Calculated properties

Compound; Symmetry; Method; Volume [A^3/atom]; expt.
MgRh₂Ge₂; I4/mmm; r2SCAN meta-GGA; 17; -
UO₂Br₂·3H₂O; P2₁/c; r2SCAN+rVV10; 14; volume 14.55 Å³/atom (193 K, diffraction)
Ti2MoZn; P4/mmm; r2SCAN meta-GGA; 15; -
Dy(OH)2Br; P21/m; r2SCAN+rVV10; 12; -
TiNi₃Pt₄; I4/mmm; r2SCAN meta-GGA; 14; -
CrSb₂O₂Se₃; I4/mmm; r2SCAN meta-GGA; 18; -
K2PaUTe4; P2/m; r2SCAN+rVV10; 36; -
C₁₄H₁₈ClNO₃; P1̄; r2SCAN+rVV10; 9; -
Y11Cu4In9; Cmmm; r2SCAN meta-GGA; 24; -
VOF₃; P2₁/c; r2SCAN+rVV10; 13; volume 13.02 Å³/atom (183 K, diffraction)
Rb2CmF6; P-62m; r2SCAN meta-GGA; 16; -
Ta2NbZn; P4/mmm; r2SCAN meta-GGA; 17; -
Am₃SbTe₂; Immm; r2SCAN+rVV10; 33; -
LaRuIr2Ga4; R-3m; r2SCAN meta-GGA; 17; -
ZrCu₂Al₅; I4/mmm; r2SCAN meta-GGA; 15; -
AgSeO₃; C2/m; r2SCAN+rVV10; 16; -